First-principles data

According to DFT-PBE, the (11-20) surface of PbS (P63mc) (4.1 Å film) (remark: doubtful: it includes the strain energy of another functional's geometry) has a surface energy of 0.2 J m-2.
According to PBE0@PBE, ordered ZrS0.5Se1.5 (Cm, monoclinic) has a calculated minimum direct energy gap of 1.964 eV.
In the lab, AlN (P63mc) shows an electron affinity of 1.9 eV. According to PBE+D3(BJ), wurtzite aluminium nitride (10-10) (P63mc, hexagonal) (21.4 Å thin film) has an EA of 2.8 eV.
At the DFT-PBEsol level, a (110)-cut slab of AuIn2 (~9 Å thick, outermost Au replaced by Li) shows a density of states N(E) averaged over approximately EF ± 0.2 eV of 0.496 states/eV per atom.
According to DFT-PBEsol, a (0001)-cut slab of elemental antimony (~7 Å thick, outermost Sb replaced by As) has a calculated bandgap of 0.0 eV.
At the SCAN level, a neutral interstitial Li atom in Y2ScAlO6 (P-6m2, hexagonal) (cell size N_atoms = 30) shows a net μ_spin per cell of 1 μB and a maximum spin magnetic moment on a single atom of 0.190 μB.
As measured, ZnGeN2 (Pna21) has a band gap of 3.2 eV. At the HSE06@PBE level, zinc germanium dinitride (P21/c, monoclinic) shows a calculated bandgap of 3.0 eV.
At the DFT-PBEsol level, pyrite-type MgTe2 (Pa-3) shows a calculated largest spacing between adjacent energy levels near the Fermi level of 1.059 eV and a calculated HOMO-LUMO gap of 1.059 eV.
According to DFT-PBE, SnCSi10 (Cm, monoclinic) has a cell volume per atom of 20 Å³ per atom.
At the DFT-PBEsol level, Zr substituting for Nb in NbV2MoO6 (R3) (1 in 4) (remark: doubtful) shows a net μ_spin per cell of 10.93 μB and a maximum spin magnetic moment on a single atom of 1.681 μB.
At the DFT-PBE level, Ga7As4Sb3 (R3) shows a cell volume per atom of 26 Å³ per atom.
When SnO (P4/nmm) is measured, the optical gap is 4.2 eV (nanostructure, 1 layer, electron energy-loss onset). At the PBE+D3(BJ) level, a two-dimensional structure of alpha-tin(II) oxide (P4/nmm, tetragonal) (1-layer-thick film) shows a calculated bandgap of 3.0 eV.